DFT results

At the PBE level, monoclinic ordered NiGe0.5Si0.5 (P21, #4) (remark: doubtful: it includes the strain energy of another functional's geometry) shows an E_f of -0.25 eV/atom. According to TPSS, monoclinic Mn5S8 (C2/m, #12) has a net magnetic moment μ of 0.15 Bohr magnetons per atom. According to MACE-MPA-0+D3(BJ) (machine-learned potential), monoclinic Al2Ga2GeO8 (C2/m, #12) (remark: without LO-TO splitting) has a highest-frequency Γ mode without LO–TO splitting of 830 cm⁻¹. At the LDA level, InGaN2 (P-4m2) shows an a of 3.308 Å, a cell parameter along the c axis of 4.746 Å, a theoretical density of 6.794 g/cm3 and a mean nearest-neighbour (NN) spacing of 1.997 Å. According to PET-OMat-S (machine-learned potential), cubic As2Sn3 (Pn-3m, #224) has a mean atomic volume of 31.6 A^3/atom. According to PBE+D3(BJ), hexagonal MoS4Ta (P-6m2, #187) has an E_f of -1.07 eV/atom. At the PBEsol level, orthorhombic ordered W0.75Mo0.25O3 (Pmm2, #25) (+1.5% [001] uniaxial strain) shows a strain energy per atom of 1.327 meV atom⁻¹ and a stress along the uniaxial loading direction (positive for tension) of 2.186 GPa. According to PBE+D3(BJ), trigonal HgO (P3221, #154) has a mean atomic volume of 16.9 A^3/atom. Experimentally, HgO (Imm2) has a volume of 16.13 Å³/atom (diffraction). According to PBEsol, HfTiN2 (C2/m) (on the lattice of HfZrN2) has an electronic density of states near the Fermi level (within about 0.2 eV) of 0.352 states/eV per atom. According to SevenNet-l3i5 (machine-learned potential), AgCu3Ni2Sn2 (Pm) has an incompressibility of 118 GPa. According to r2SCAN, orthorhombic ordered Sn0.5Ge0.5O2 (Pnc2, #30) ((001) biaxial strain, ε = -1.5%) has a largest O–ligand distance in the first coordination shell of 2.072 Å and an out-of-plane strain ε_⊥ for the (001) orientation of 1.532 %. At the HSE06@PBE level, tetragonal AlGa2P3 (I-4m2, #119) shows a calculated minimum direct band gap of 2.506 eV. At the PBEsol level, rutile O2Sn (-2% [001] uniaxial strain) shows an a of 4.809 Å, a cell parameter along the c axis of 3.152 Å, a theoretical density of 6.866 g/cm3, a mean nearest-neighbour (NN) spacing of 2.058 Å, a shortest bond length from O to its first coordination sphere of 2.058 Å and a largest O–ligand distance in the first coordination shell of 2.078 Å. As measured, unstrained O2Sn (P42/mnm) has a = 4.72, c = 3.18 Å (powder, room-temperature XRD). As measured, unstrained O2Sn (cassiterite, P42/mnm) has a density of 6.95 g/cm³ (single crystal). At the r²SCAN+D3(BJ) level, tetragonal NbS4Sb (I-4, #82) shows a m_e* of 0.83 m0. At the rev-vdW-DF2 level, orthorhombic AsFSn2 (Pmn21, #31) (at 0.5 GPa) shows a calculated bandgap energy of 0.24 eV. At the PBEsol level, rhombohedral TiW4 (R-3m, #166) shows a theoretical density of 16.70 g/cm3, a mean nearest-neighbour (NN) spacing of 2.706 Å, an a of 4.438 Å, a cell parameter along the c axis of 13.70 Å and an average nearest-neighbor distance at the 8-coordinate Ti site of 2.740 Å. At the PBE level, HgGeAsBi (R3m) (on the lattice of HgGeSbBi) shows a mean nearest-neighbour (NN) spacing of 2.750 Å and an average nearest-neighbor distance at the 4-coordinate As site of 2.740 Å. At the PBE level, MgCuP (Pnma) (+1.8% shear strain between [001] and [010]) shows a mean nearest-neighbour (NN) spacing of 2.470 Å, a shortest bond length from Cu to its first coordination sphere of 2.406 Å and a largest Cu–ligand distance in the first coordination shell of 2.477 Å. At the LDA level, hexagonal MoS2TaTe2 (P-6m2, #187) (uniaxial strain ∥ [0001]: +1.6%, transverse dimensions constant) shows an electronic density of states near the Fermi level (within about 0.2 eV) of 0.632 states/eV per atom, a strain energy per atom of 0.586 meV atom⁻¹ and a stress along the uniaxial loading direction (positive for tension) of 0.814 GPa. According to rev-vdW-DF2, hexagonal CrMoTe4 (P-6m2, #187) (shear strain of +2.25% between the [11-20] and [1-100] directions) has a calculated bandgap energy of 0.00 eV. According to LDA (VWN), Sr2ZnMoO6 (Fm-3m) (remark: doubtful) has a harmonic mean of the directional hole effective masses of 0.711 m0. At the GW (G0W0 from PBEsol) level, BVO4 (I-4) (at 6 GPa) shows a calculated minimum direct band gap of 5.214 eV. At the SevenNet-l3i5+D3(BJ) (machine-learned potential) level, rhombohedral O6Sc2TiY (R32, #155) (at 5 GPa) shows a mean atomic volume of 11.7 A^3/atom. According to rSCAN, cuprite-type Ag2O has a mean atomic volume of 17.9 A^3/atom. Measurements on Ag2O (Pn-3m) find a volume of 17.98 Å³/atom (diffraction). At the r2SCAN level, 4H-CSi (P63mc before relaxation) (remark: doubtful: it includes the strain energy of another functional's geometry) shows a ΔE relative to R3m of 0.21 meV atom⁻¹. According to PET-OMAD-S+D3(BJ) (machine-learned potential), GeSi5N8 (Pm) (+3.38% shear strain between [001] and [010]) has a strain energy per atom of 3.114 meV atom⁻¹ and a σ_shear of 2.773 GPa. At the SevenNet-l3i5 (machine-learned potential) level, CaLaPd4As4 (C2/m) (remark: without LO-TO splitting) shows a highest-frequency Γ mode without LO–TO splitting of 232 cm⁻¹. According to PBE+U, monoclinic KMoO8V2 (C2/m, #12) has an E_f of -2.28 eV/atom. At the LAK level, CsI (Fm-3m) shows a mean atomic volume of 58.3 A^3/atom. In experiments on CsI (Pm-3m), the volume is 47.62 Å³/atom (diffraction). According to PBEsol, Na6BiSbO8 (P2) has a shortest bond length from O to its first coordination sphere of 1.963 Å and a largest O–ligand distance in the first coordination shell of 2.527 Å. According to PBE, CuAu-ordered In0.5Ga0.5Sb (P-4m2, #115) ((001) biaxial strain, ε = +1%) has a strain energy per atom of 1.240 meV atom⁻¹ and an avg. in-plane stress (+ = tension) of 0.572 GPa. According to HSE03, cubic Ag3NbS4 (P-43m, #215) has a calculated bandgap energy of 2.37 eV.